Computed values

With DFT-PBEsol, we obtain for K2I3Br (space group C2/m) a mean electronic dielectric constant ε_∞ of 3.429 and an orientationally averaged refractive index in the long-wavelength limit of 1.852.
Calculations on α-bismuth oxide (under biaxial strain of +1.6% in the (001) plane) with r²SCAN+D4 yield a mean electronic dielectric constant ε_∞ of 5.780 and an orientationally averaged refractive index in the long-wavelength limit of 2.404. In the lab, unstrained Bi2O3 (α, P21/c) shows a refractive index of 2.43 (at 589 nm).
With AM05, we obtain for MgAlInS4 (space group P222) a mean electronic dielectric constant ε_∞ of 4.963 and an orientationally averaged refractive index in the long-wavelength limit of 2.228.
With r²SCAN+D3(BJ)-ATM, we obtain for Rb4Br3I (space group Cmmm) a mean electronic dielectric constant ε_∞ of 2.473 and an orientationally averaged refractive index in the long-wavelength limit of 1.573.
Calculations on Li2TlRhO4 (space group P2/m) with N12 (remark: doubtful) yield a mean electronic dielectric constant ε_∞ of 6.855 and an orientationally averaged refractive index in the long-wavelength limit of 2.618.
With DFT (r2SCAN), we obtain for InGa2P3 (space group Cmc21) (+2.4% biaxial strain in the (100) plane, other dimensions held) (remark: doubtful) a mean electronic dielectric constant ε_∞ of 9.674 and an orientationally averaged refractive index in the long-wavelength limit of 3.110.
Calculations on LiYRhSb (space group F-43m) with DFT-PBEsol (remark: doubtful) yield a mean electronic dielectric constant ε_∞ of 18.50 and an orientationally averaged refractive index in the long-wavelength limit of 4.301.
With DFT (r2SCAN), we obtain for K2LiScI5Br (space group Cm) a mean electronic dielectric constant ε_∞ of 3.776 and an orientationally averaged refractive index in the long-wavelength limit of 1.943.
With DFT-PBEsol, we obtain for YFCl2 (space group C2/c) a mean electronic dielectric constant ε_∞ of 3.555 and an orientationally averaged refractive index in the long-wavelength limit of 1.885.
Calculations on Na3InP2 (space group Ibam) with DFT-PBEsol (remark: doubtful) yield a mean electronic dielectric constant ε_∞ of 8.018 and an orientationally averaged refractive index in the long-wavelength limit of 2.832.
With DFT (r2SCAN), we obtain for chalcopyrite ZnSiAs2 (space group I-42d) a mean electronic dielectric constant ε_∞ of 10.98 and an orientationally averaged refractive index in the long-wavelength limit of 3.313. Experimentally, ZnSiAs2 (I-42d) has an electronic permittivity of 10.475 (along c) and a refractive index of 3.1 (experimental value quoted from a compilation).
With r²SCAN+D4, we obtain for AlBiO4 (space group P3121) a mean electronic dielectric constant ε_∞ of 3.872 and an orientationally averaged refractive index in the long-wavelength limit of 1.968.
With DFT (r2SCAN), we obtain for Cs3KH4O4 (space group P1) a mean electronic dielectric constant ε_∞ of 2.664 and an orientationally averaged refractive index in the long-wavelength limit of 1.632.
With r²SCAN+D3(BJ)-ATM, we obtain for orthorhombic zinc silicon nitride a mean electronic dielectric constant ε_∞ of 4.793 and an orientationally averaged refractive index in the long-wavelength limit of 2.189. Experimentally, ZnSiN2 (Pna21) has a refractive index of 2.179 (film, at 676.4 nm, in the basal plane, TE min guided mode, assumed to be n_x).
Calculations on YGa2AlN4 (space group I-4) (at the lattice parameters of ScGa2AlN4) with GAM yield a mean electronic dielectric constant ε_∞ of 5.705, an orientationally averaged refractive index in the long-wavelength limit of 2.388 and a birefringence Δn (n_e − n_o) of 0.028.
Calculations on ZrGeO4 (zirconium germanate) (space group I41/amd) with DFT (LDA) yield a mean electronic dielectric constant ε_∞ of 4.497, an orientationally averaged refractive index in the long-wavelength limit of 2.121 and a birefringence Δn (n_e − n_o) of 0.094.
Calculations on Ca2AlTaO6 (space group R-3) with AM05 yield a mean electronic dielectric constant ε_∞ of 4.357, an orientationally averaged refractive index in the long-wavelength limit of 2.087 and a birefringence Δn (n_e − n_o) of -0.036.
Calculations on Ca6HfSe7S (space group I4mm) with AK13 yield a mean electronic dielectric constant ε_∞ of 4.586, an orientationally averaged refractive index in the long-wavelength limit of 2.141 and a birefringence Δn (n_e − n_o) of -0.002.
With DFT (r2SCAN), we obtain for Ag2ZnSnS4 (space group Pc) (remark: doubtful) a mean electronic dielectric constant ε_∞ of 6.554 and an orientationally averaged refractive index in the long-wavelength limit of 2.560.
Calculations on CaZnTeO5 (space group C2/c) with EV93 yield a mean electronic dielectric constant ε_∞ of 3.571 and an orientationally averaged refractive index in the long-wavelength limit of 1.890.
With DFT-PBEsol, we obtain for Ba3HfTiSnO9 (space group P3m1) a mean electronic dielectric constant ε_∞ of 5.149, an orientationally averaged refractive index in the long-wavelength limit of 2.269 and a birefringence Δn (n_e − n_o) of -0.012.
Calculations on Cs4AuCuAs2 (space group C2/m) with DFT (r2SCAN) (remark: doubtful) yield a mean electronic dielectric constant ε_∞ of 6.312 and an orientationally averaged refractive index in the long-wavelength limit of 2.512.
Calculations on Cs2KNaOI2 (space group Immm) (+2.4% biaxial strain in the (001) plane, other dimensions held) with N12 yield a mean electronic dielectric constant ε_∞ of 3.028 and an orientationally averaged refractive index in the long-wavelength limit of 1.740.
With DFT (r2SCAN), we obtain for BaCa3H4N4 (space group I4mm) a mean electronic dielectric constant ε_∞ of 4.389, an orientationally averaged refractive index in the long-wavelength limit of 2.095 and a birefringence Δn (n_e − n_o) of -0.088.